First-principles data

According to PET-OMAD-S+D3(BJ) (machine-learned potential), moissanite-6H (carborundum) has an atomic volume of 10.2 Å³ per atom. In the lab, it shows a volume of 10.36 Å³/atom (6-layer polytype, diffraction). At the DFT-LDA level, Fe₂OSe (#119) (remark: not the ground state; doubtful) shows an atomic volume of 11.8 Å³ per atom. At the PET-OMat-S (machine-learned potential) level, La₂MnFeO₆ (#148) (remark: not the ground state) shows an atomic volume of 12.4 Å³ per atom. According to PET-MAD-S 1.6 (machine-learned potential), potassium tetrafluorochlorate(III) (#140) has an atomic volume of 16.7 Å³ per atom. According to MACE-MPA-0 (machine-learned potential), TaVSe5 (Pm) has an atomic volume of 31.3 Å³ per atom. According to PET-OMat-S (machine-learned potential), Ti2Ga3 (P4/m) has an atomic volume of 15.9 Å³ per atom. Measurements on Ti2Ga3 (P4/m) find a volume of 15.84 Å³/atom (diffraction). At the DFT-LDA level, ZrSi₃O₈ (#10) shows an atomic volume of 8.9 Å³ per atom. According to r2SCAN meta-GGA, SnPb₄Ge₅ (#82) has an atomic volume of 31.2 Å³ per atom. According to PET-OMat-S (machine-learned potential), Mn₃Ge (#194) (+1.2% biaxial strain parallel to (101̄0)) has an atomic volume of 11.9 Å³ per atom. According to PET-OMat-S (machine-learned potential), Pd12Sn3Sb (Pmm2) has an atomic volume of 16.5 Å³ per atom. At the DFT-LDA level, W₂CoPt (#25) (under 8 GPa pressure) shows an atomic volume of 13.4 Å³ per atom. According to DFT (PBE), defect chalcopyrite cadmium indium selenide (+1.2% biaxial strain parallel to (100)) has an atomic volume of 30.5 Å³ per atom. At the SevenNet-0 (machine-learned potential) level, CuNi₃Al₄ (#123) shows an atomic volume of 12.4 Å³ per atom. At the SevenNet-l3i5 (machine-learned potential) level, Ca₂TaSnO₆ (#123) shows an atomic volume of 13.5 Å³ per atom. According to DFT (PBEsol), HfNbN2 (P4/mmm) has an atomic volume of 10.9 Å³ per atom. At the DFT (PBEsol) level, Y2Sc5N7 (R-3m) (-1.5% biaxial strain in the (0001) plane) shows an atomic volume of 11.8 Å³ per atom. At the MACE-MPA-0+D3(BJ) (machine-learned potential) level, SiSSe (P3m1) shows an atomic volume of 19.5 Å³ per atom. According to r2SCAN meta-GGA, Ba₂BiNbO₆ (#38) (under 2.5 GPa pressure) (remark: doubtful: the k-mesh, or the interpolation on it, may be too coarse) has an atomic volume of 16.3 Å³ per atom. According to MACE-MPA-0 (machine-learned potential), CO2 (Ima2) has an atomic volume of 9.6 Å³ per atom. As measured, CO2 (Pa-3) has a volume of 14.82 Å³/atom (150 K, diffraction). According to PET-OMat-S (machine-learned potential), Ta₂Mo₃Co₃ (#38) (under 7.5 GPa pressure) has an atomic volume of 14.1 Å³ per atom. According to CHGNet 0.3.0+D3(BJ) (machine-learned potential), phosphorus(III) iodide (#148) (under 4 GPa pressure) has an atomic volume of 29.4 Å³ per atom. At the PBE+SOC level, BaCu (#221) shows an atomic volume of 30.8 Å³ per atom. At the PBEsol+D3 level, Al₂AsSb (#156) shows an atomic volume of 25.9 Å³ per atom. At the rVV10+U level, ZnTlAlO₄ (#160) shows an atomic volume of 12.0 Å³ per atom. At the DFT (PBEsol) level, Au₃PTe₄ (#121) shows an atomic volume of 29.0 Å³ per atom. At the MACE-MPA-0 (machine-learned potential) level, Sn₂CGe (#156) shows an atomic volume of 22.2 Å³ per atom. According to rev-vdW-DF2, arsenic(II) sulfide (#15) (remark: doubtful: it relaxed to a cell whose proportions differ from the given one's by over 8%) has an atomic volume of 24.5 Å³ per atom. In the lab, it shows a volume of 25.07 Å³/atom (diffraction). At the SevenNet-0 (machine-learned potential) level, Rh2NiCu2Al5 (C2/m) shows an atomic volume of 14.1 Å³ per atom. According to PET-OMAD-S (machine-learned potential), Ga3AlO6 (R3) (-3% biaxial strain in the (0001) plane) has an atomic volume of 9.1 Å³ per atom. According to DFT-LDA, In₄TeSe₂S (#42) has an atomic volume of 26.1 Å³ per atom. According to DFT (PBEsol), zirconium mononitride (#194) has an atomic volume of 12.3 Å³ per atom. As measured, ZrN (Fm-3m) has a volume of 11.99 Å³/atom (diffraction). At the DFT (PBE) level, ScAuGa (#186) (+1.6% biaxial strain parallel to (0001)) shows an atomic volume of 18.9 Å³ per atom.